Formula; Symmetry; System; Functional; vL (polycrystal) [km s⁻¹]; Shear sound speed (polycrystalline) [km s⁻¹]; θD^el [K]; lab value
cubic Au2S; Pn-3m; -; PET-MAD-S 1.6 (machine-learned potential); 2.839; 0.754; 87.83; -
zinc-blende CdSe; -; (001) in-plane biaxial strain of -0.8%; DFT-PBEsol; 3.606; 1.639; 180.9; unstrained CdSe (P63mc): longitudinal speed of sound 3.86 km/s (single crystal, 300 K, piezoelectrically active mode), transverse speed of sound 1.622 km/s (polycrystal, 295 K, ultrasonic pulse-echo), Debye temperature 181.7 K (at 0 K)
HfPtSi; F-43m; +0.75% biaxial strain in the (111) plane; DFT-PBEsol; 4.664; 2.404; 302.4; -
half-Heusler SnAuMg; -; -; PET-OMAD-S (machine-learned potential); 3.634; 1.897; 225.6; -
cubic WCr3; Fm-3m; -; DFT-PBEsol; 6.355; 3.368; 484.7; -
Li4Zn3CdAs4; P-43m; -; DFT-PBEsol; 4.757; 2.854; 360.2; -
cubic CuLi2Ge; F-43m; -; PET-OMat-S (machine-learned potential); 4.998; 2.985; 416.2; -
rock-salt LaP; Fm-3m; -; PET-OMAD-S (machine-learned potential); 4.248; 1.961; 219.4; -
cubic NiHfGe; F-43m; -; PET-OMat-S (machine-learned potential); 4.970; 2.862; 370.6; -
half-Heusler PtTiGe; -; at p = 12 GPa; PET-OMAD-S (machine-learned potential); 5.285; 2.437; 323.1; -
cubic GaB3P4; P-43m; -; PET-OMAD-S (machine-learned potential); 8.700; 5.245; 725.6; -
Nb2VB6; R-3m; -; DFT-PBEsol; 9.650; 5.903; 943.8; -
AuCu3-type In3Sc; Pm-3m; -; PET-OMAD-S (machine-learned potential); 3.657; 1.899; 225.9; -
cubic ordered Sn0.5Ge0.5; F-43m; (001) in-plane biaxial strain of -1.5%; DFT-PBEsol; 4.177; 2.344; 255.6; -
cubic Zr; Fm-3m; -; DFT-PBE; 4.538; 2.248; 263.4; "Zr (P63/mmc): longitudinal speed of sound 4700 m/s, or 4.7 km/s, transverse speed of sound 2.3 km/s; Zr (α (hcp), P63/mmc): Debye temperature 291 K"
rock-salt ZrN; -; at p = 5 GPa; PET-OMAD-S (machine-learned potential); 7.778; 4.354; 638.4; ZrN (B1, Fm-3m) at ambient pressure: Debye temperature 515 K (calorimetric, computed per mole of metal atoms only, low-temperature specific heat)
rock-salt BaSe; Fm-3m; -; DFT (LDA); 3.825; 2.152; 219.6; -
cubic Al2MgSe4; Fd-3m; -; PET-MAD-S 1.6 (machine-learned potential); 5.164; 2.737; 324.0; -
half-Heusler AlLiSi; -; -; PET-OMAD-S (machine-learned potential); 8.194; 5.037; 642.4; -
InAlP2; P3m1; -1.6% biaxial strain in the (0001) plane; DFT-PBEsol; 5.906; 3.124; 369.5; -
tetragonal AlB2N3; I-4m2; (001) in-plane biaxial strain of +1.6%; DFT-PBEsol; 12.97; 8.025; 1350; -
beta-Pd3Mg; -; -; PET-OMAD-S (machine-learned potential); 4.634; 2.133; 290.8; -
cubic Na2S; -; (110) in-plane biaxial strain of +1.5%; DFT-PBEsol; 5.246; 3.103; 358.2; -
Li3Cu; Pm-3m; -; DFT-PBEsol; 4.326; 2.280; 309.6; -